- Ca3InP3 (space group Pnma), Ca on In's site: r2SCAN with HSE06 band edges (remark: further charges may be stable) (1-/0) level relative to the valence band maximum 0.08 eV, (1-/0) level's depth below the conduction band minimum 1.59 eV
- Sc3InS6 (space group R3), In on Sc's site, site 3a at 0 0 0: r2SCAN with HSE06 band edges (remark: further charges may be stable) emission linewidth at 300 K for electron capture by the +4 charge state 0.56 eV
- tetragonal V3Ir2Pt (space group P4/mmm), (100) surface plane, outermost layer Ir2Pt, subsurface 3 V and, on the other side, outermost layer 3 V, subsurface Ir2Pt: r2SCAN mean specific surface energy 2.83 J/m2, average of the principal surface stresses (mean of both faces, tension positive) 0.8 N/m
- Ga2O3, Si migration by the vacancy mechanism, β-phase, on Ga's site, paired with a vacancy of Ga, charge -2: RPA+ on HSE06's orbitals (remark: r2SCAN's barrier changed by +0.40 eV from the smaller supercell to the larger, so it may not be converged in the cell's size; this method missed its lab check) (1 0 0) in-plane migration barrier 3.17 eV
- HfSiO4 (space group I41/amd), B on Si's site next to F on O's site: HSE06 total magnetization for charge state q = +1 1 μB, total magnetization for charge state q = 0 0 μB, total magnetization for charge state q = -2 0 μB
- Sc2Ni2Sn (space group P4/mbm), (100) surface, ending in Sc over Ni: r2SCAN scalar surface stress ½ Tr f (positive if tensile) 1.0 N/m
- ScPS4 (space group P-1), (001) surface, ending in S over S and S: r2SCAN+rVV10 surface energy γ 0.13 J/m2
- cubic TmNi4Cd (space group F-43m), (100) surface plane, outermost layer half a plane of Cd, subsurface 2 Ni: r2SCAN outward relaxation of surface Cd atoms relative to the slab center -0.06 angstrom
- orthorhombic IrGe (space group Pnma), (001) surface plane, outermost layer Ge, subsurface Ir: r2SCAN scalar surface stress ½ Tr f (positive if tensile) -0.7 N/m
- bismuth platinate pyrochlore, platinum on the bismuth site: HSE06 (1-/1+) level relative to the valence band maximum 0.65 eV, (1-/1+) level's depth below the conduction band minimum 1.44 eV
- beta-barium metaphosphate: r2SCAN cell volume per atom 14.1 Å3/atom; vs lab value: volume = 14.08 Å³/atom (diffraction)
- rhombohedral CuGePS (space group R3m), antimony at the germanium position: r2SCAN with HSE06 band edges luminescence band width at 300 K for capture of a hole by the defect with charge 0 0.23 eV